First-principles data

r²SCAN gives TaV2MoO6 (R3) (remark: doubtful: the run may have ended in a false, metastable or unconverged electronic or spin state) an atomic volume of 10.6 Å^3/atom. r²SCAN predicts that HfO2 (Pca21) has an atomic volume of 11.0 Å^3/atom. In the lab, HfO2 (P21/c) shows a volume of 11.53 Å³/atom (diffraction). MACE-MPA-0 (machine-learned potential) predicts that InSb (indium antimonide) (Pmmn) has an atomic volume of 28.6 Å^3/atom. In the lab, InSb (F-43m) shows a volume of 34.12 Å³/atom (diffraction). GGA-PBEsol gives ordered Mg0.2Cd0.4Zn0.4Te (R3m) an atomic volume of 31.5 Å^3/atom. DFT-LDA gives AlInSb2 (P-4m2) an atomic volume of 30.6 Å^3/atom. vdW-DF-C09 predicts that Bi2Se3 (bismuth selenide) (C2/m) has an atomic volume of 28.9 Å^3/atom. In the lab, Bi2Se3 (R-3m) shows a volume of 28.38 Å³/atom (diffraction). GGA-PBEsol gives Co2HfSi2 (I4/mmm) an atomic volume of 13.1 Å^3/atom. GGA-PBE predicts that MoNbSi8Ti2Zr4 (Cm) has an atomic volume of 16.3 Å^3/atom. GGA-PBEsol gives Ga3AlO6 (Cm) an atomic volume of 10.3 Å^3/atom. SevenNet-l3i5 (machine-learned potential) predicts that Na3PN2O6 (Imm2) has an atomic volume of 14.4 Å^3/atom. GGA-PBEsol predicts that N2NbTi (I4_1/amd) has an atomic volume of 9.9 Å^3/atom. r²SCAN predicts that GeSi3Sn2 (P3m1) has an atomic volume of 24.9 Å^3/atom. PBE+D3(BJ) gives Ca3O8P2 (R-3m) an atomic volume of 11.4 Å^3/atom. In experiments on Ca3O8P2 (R-3m), the volume is 11.42 Å³/atom (diffraction). GGA-PBEsol gives ordered Hf0.25Zr0.75NbN2 (P-6m2) an atomic volume of 11.0 Å^3/atom. MACE-MPA-0 (machine-learned potential) predicts that NaNbO3 (R3c) has an atomic volume of 12.6 Å^3/atom. Experimentally, it has a volume of 11.93 Å³/atom (84 K, diffraction). PET-OMat-S (machine-learned potential) predicts that ordered Cr6Cd0.5Hg0.5Ge (Fm-3) has an atomic volume of 12.9 Å^3/atom. GGA-PBE predicts that HfTiO4 (I41md) has an atomic volume of 11.7 Å^3/atom. DFT-LDA predicts that PbSeO3 (P21/m) has an atomic volume of 15.1 Å^3/atom. Measurements on PbSeO3 (P21/m) find a volume of 15.93 Å³/atom (diffraction). MACE-MPA-0 (machine-learned potential) gives GeO2 (C2221) an atomic volume of 17.3 Å^3/atom. When GeO2 (P42/mnm) is measured, the volume is 9.26 Å³/atom (diffraction). GGA-PBE predicts that zinc-blende Si0.5Ge0.5 (F-43m) has an atomic volume of 22.5 Å^3/atom. PBE+D3(BJ) predicts that HfSnTe4 (P2/m) has an atomic volume of 30.6 Å^3/atom. PET-OMat-S (machine-learned potential) predicts that Li2Si3Zn (P3m1) has an atomic volume of 15.6 Å^3/atom. GGA-PBE predicts that ordered PbMo0.5W0.5O4 (I-4) has an atomic volume of 15.8 Å^3/atom. GGA-PBE predicts that ordered AlP0.8As0.2 (I-4) has an atomic volume of 21.4 Å^3/atom. DFT-LDA gives CGeSi2 (I-42d) an atomic volume of 14.4 Å^3/atom. GGA-PBEsol predicts that AlGa2Sb3 (C222_1) has an atomic volume of 28.8 Å^3/atom. GGA-PBE gives orthorhombic tridymite (silica) (C222_1) an atomic volume of 14.8 Å^3/atom. In experiments on it, the volume is 15.08 Å³/atom (diffraction). MACE-MPA-0 (machine-learned potential) predicts that CdO4SnZn (Pmc2_1) has an atomic volume of 12.5 Å^3/atom. MACE-MPA-0 (machine-learned potential) gives Ge2PdPt (Pmn2_1) an atomic volume of 16.6 Å^3/atom. PET-OMat-S (machine-learned potential) predicts that chalcopyrite copper gallium diselenide has an atomic volume of 22.6 Å^3/atom. In the lab, it shows a volume of 21.76 Å³/atom (293 K, diffraction). SCAN predicts that AgLi2NbS4 (P-42m) has an atomic volume of 27.4 Å^3/atom. MACE-MPA-0 (machine-learned potential) predicts that ordered FeSe0.5Te0.5 (Pmmn) has an atomic volume of 17.3 Å^3/atom.